First-principles data

We ran GGA-PBEsol on La8As5S3 (R-3m) and found that its N(E) within ~0.4 eV of E_F is 0.343 states/eV per atom. When Sc8As3PSb4 (I4/mmm) is calculated with r²SCAN, the mass per unit volume is 5.009 g/cc, the avg. NN distance r_NN is 2.823 Å, the unit-cell parameter a is 8.022 Å, the lattice parameter c is 11.36 Å, the As–neighbour distance averaged over the 6 closest atoms is 2.849 Å and the P–neighbour distance averaged over the 6 closest atoms is 2.803 Å. When a sodium substitutional on gallium (site 2 of 2) in monoclinic Ga2S3 (Cc) (1 in 12) is calculated with DSH, the calculated widest band gap in the vicinity of the Fermi level is 3.108 eV and the calculated energy of the lowest unoccupied state relative to the highest occupied state is 3.108 eV. Experiment gives undoped Ga2S3 (monoclinic, Cc) a band gap of 3.05 eV (single crystal, 300 K, thermoreflectance). We ran MACE-MPA-0 (machine-learned potential) on a neutral molybdenum monovacancy (next to 4 Se and 2 Te) in WMo3Se7Te (Pm) (24-atom cell, from the pure elements) (remark: doubtful: it includes the strain energy of another functional's geometry) and found that its energy of formation is 3.2 eV.